Computed values

When tetragonal TiZn$_2$Al (P4/mmm) is calculated with PET-OMAD-S (machine-learned potential), the bulk modulus K is 97 GPa. When tetragonal Ag$_2$CdSiSe$_4$ (I-42m) is calculated with DFT-PBEsol, the bulk modulus K is 58 GPa. We ran PBEsol+D3 on trigonal HgZn$_2$SSe$_2$ (P3m1) and found that its bulk modulus K is 66 GPa. When trigonal SrMg$_2$PAs (P3m1) is calculated with vdW-DF3-opt1, the bulk modulus K is 55 GPa. When tetragonal MoCrN (P4/nmm) is calculated with MACE-MPA-0 (machine-learned potential), the bulk modulus K is 270 GPa. We ran PET-OMat-S (machine-learned potential) on tetragonal Be$_2$ZnHgSe$_4$ (I-4) and found that its bulk modulus K is 60 GPa. When hexagonal Ba$_2$Ge$_3$Si (P-6m2) is calculated with DFT-PBEsol, the bulk modulus K is 45 GPa. We ran DFT-PBEsol on KTl3F4 (Pm) and found that its bulk modulus K is 20 GPa. When tetragonal TiCuGeSi (P4/nmm) is calculated with DFT-HSE06, the bulk modulus K is 135 GPa. When rhombohedral GaGeBi (R-3m) is calculated with DFT-PBEsol, the bulk modulus K is 47 GPa. We ran PET-OMAD-S (machine-learned potential) on trigonal Ca$_2$MgSe$_3$ (P-3m1) and found that its bulk modulus K is 53 GPa. We ran vdW-DF2 on rhombohedral BaSn$_2$N$_2$ (R-3m) (remark: doubtful: it relaxed to a cell whose proportions differ from the given one's by over 8%) and found that its bulk modulus K is 31 GPa. When wurtzite InAs (P6$_3$mc) is calculated with DFT-r2SCAN, the bulk modulus K is 58 GPa. In the lab, InAs (F-43m) shows a bulk modulus of 58 GPa. We ran DFT-HSE06 on Ta3NbW2Zn2 (I4mm) and found that its bulk modulus K is 201 GPa. When orthorhombic CaO$_3$ (Aea2) is calculated with SevenNet-0 (machine-learned potential), the bulk modulus K is 69 GPa. When tetragonal EuMg$_6$In$_2$ (P4/mmm) is calculated with DFT-PBEsol, the bulk modulus K is 39 GPa.